Calculated properties

DFT (PBE) run on B2 CoTi finished: crystal density = 6.671 g/cm³, average nearest-neighbor distance = 2.585 Å, cell length a = 2.985 Å, mean Co-site bond distance (CN = 8) = 2.585 Å [expt.: a = 2.986 Å (powder, X-ray diffraction)]
DFT (PBEsol) run on WTi intermetallic [No. 11] finished: crystal density = 12.23 g/cm³, average nearest-neighbor distance = 2.695 Å, cell length a = 2.745 Å, unit cell dimension b = 4.463 Å, lattice constant c = 5.227 Å, conventional unit-cell parameter β = 100.7 deg